DFT results

According to PBE, lithiophilite (lithium manganese phosphate) (+2.4% isotropic strain within the (001) plane) has a hole effective mass (harmonic mean over directions) of 3.165 m_e, a largest on-site spin moment of 4.535 Bohr magnetons, a strain energy of 6.331 meV atom⁻¹ and a direction-averaged in-plane stress σip (positive for tension) of 4.088 GPa. Experiment gives unstrained LiMnPO4 (olivine, Pnma) an ordered moment of 5.2 μB (for Mn, neutron diffraction).
At the r2SCAN+SOC level, tetragonal VWO₅ (#107) (external pressure of 9 GPa) shows a density of states N(E) averaged over approximately EF ± 0.2 eV of 0.290 states/eV per atom.
At the PBEsol level, trigonal ZrTaAlC (#156) shows a calculated energy gap of 0.00 eV.
At the r²SCAN level, orthorhombic TiTaC₂ (#59) ([001]–[100] shear strain: +3%) (remark: without LO-TO splitting) shows a highest phonon wavenumber at q = 0 (without LO–TO splitting) of 697 cm⁻¹.
At the PBE+D3(BJ) level, orthorhombic Al₂B₂N₃P (#25) shows an electron effective mass of 0.36 m_e.
At the PBEsol level, Fe2CoNi (P4mm) (+4.5% uniaxial strain along [110], other dimensions held) shows a calculated energy gap of 0.00 eV.
At the HSE06@PBE level, rhombohedral InGa₂AlO₆ (#146) (-1.5% isotropic strain within the (0001) plane) shows a calculated energy gap of 4.51 eV.
According to GW (G0W0@PBE), trigonal InGa₃Te₂Se₂ (#156) (-2.4% isotropic strain within the (0001) plane) has a calculated smallest direct gap of 1.474 eV.
According to r²SCAN, Cd2SeS (Pmn21) (+1.5% biaxial strain in the (001) plane, other dimensions held) has a strain energy of 4.267 meV atom⁻¹ and a direction-averaged in-plane stress σip (positive for tension) of 1.654 GPa.
According to LDA, La2FeAlO6 (P4/mmm) (remark: doubtful) has a largest on-site spin moment of 1.946 Bohr magnetons.
At the PBEsol level, RuB2 (Fddd) (remark: doubtful: it includes the strain energy of another functional's geometry) shows a formation energy of -0.16 eV atom⁻¹.
At the PBE+D3(BJ) level, rhombohedral MgZnGe₂O₆ (#146) shows a formation energy of -1.86 eV atom⁻¹.
According to PBEsol, monoclinic PbGeCSi (#6) (+1.5% isotropic strain within the (001) plane) has a calculated energy gap of 0.00 eV.
At the PET-MAD-S 1.6 (machine-learned potential) level, trigonal PdPtSbCd (#156) shows a c44 of 51.58 GPa and a νH of 0.391.
According to HSE06, cubic lead titanate (optimized from Pm-3m input geometry) has a calculated energy gap of 2.65 eV.
According to vdW-DF-C09, hexagonal Al₂SeS (#187) has a cell volume per atom of 23.2 Å³ per atom.
At the rev-vdW-DF2 level, orthorhombic SrPbAsI (#25) shows a lowest ω_opt(Γ) (< 0 if imaginary) of -28.16 cm⁻¹.
According to PBEsol, orthorhombic Pb₃C₂Ge (#44) has a calculated energy gap of 0.00 eV.
At the r2SCAN0 level, monoclinic PbZn₅S₃Se₃ (#8) shows a calculated smallest direct gap of 3.611 eV.
At the PBE+D3(BJ) level, trigonal Mo₄SSe₇ (#156) ((0001) biaxial strain, ε∥ = +1%, ε⊥ = 0) shows an average nearest-neighbor distance of 2.512 Å, a distance from selenium to the closest atom in its first coordination shell of 2.529 Å and a first-shell Se bond distance (max.) of 2.538 Å.
At the optB88-vdW level, rhombohedral Sn₄As₃ (#166) ([11̄00] axis strained by +3.6%, remaining dimensions unchanged) (remark: doubtful) shows a density of states N(E) averaged over approximately EF ± 0.2 eV of 0.398 states/eV per atom.
At the RPBE level, tetragonal SrFeCO₂ (#123) (+0.75% strain applied along the [001] axis) shows a calculated energy gap of 0.00 eV.
At the LDA level, hexagonal Co₄NiGe (#187) (external pressure of 2.5 GPa) shows a net magnetization of 0.81 μ_B/atom.
According to AM05, rhombohedral GaScO₃ (#161) has a calculated energy gap of 3.71 eV.
According to PBE+U, tetragonal Rb₃Ni₂F₇ (#139) has a cell volume per atom of 15.8 Å³ per atom.
According to PBEsol, tetragonal ZrNb₂N₃ (#123) has a density of states N(E) averaged over approximately EF ± 0.4 eV of 0.444 states/eV per atom.
At the WC level, AlB2 (P6/mmm) shows a density of states N(E) averaged over approximately EF ± 0.2 eV of 0.125 states/eV per atom.
At the PBE level, Ca2CdZnO4 (Cm) shows a cell volume per atom of 15.6 Å³ per atom.
At the PET-OMat-S (machine-learned potential) level, rhombohedral Nb₂W₂Mo₃ (#160) shows a lowest ω_opt(Γ) (< 0 if imaginary) of 28.78 cm⁻¹.
According to PBE, Pb6O (P-31c) (-2% biaxial strain in the (0001) plane) has a density of states N(E) averaged over approximately EF ± 0.4 eV of 0.452 states/eV per atom and a direction-averaged in-plane stress σip (positive for tension) of -0.889 GPa.
At the GFN1-xTB (tight binding) level, wurtzite InN (P63mc) (+2.4% biaxial strain in the (0001) plane) (remark: without LO-TO splitting) shows a highest phonon wavenumber at q = 0 (without LO–TO splitting) of 417 cm⁻¹. In the lab, InN (F-43m) shows a highest zone-centre phonon of 457 cm⁻¹ (film, Raman scattering).
According to Stillinger-Weber (force field), CdZn5Se6 (P3m1) has a cell volume per atom of 23.5 Å³ per atom.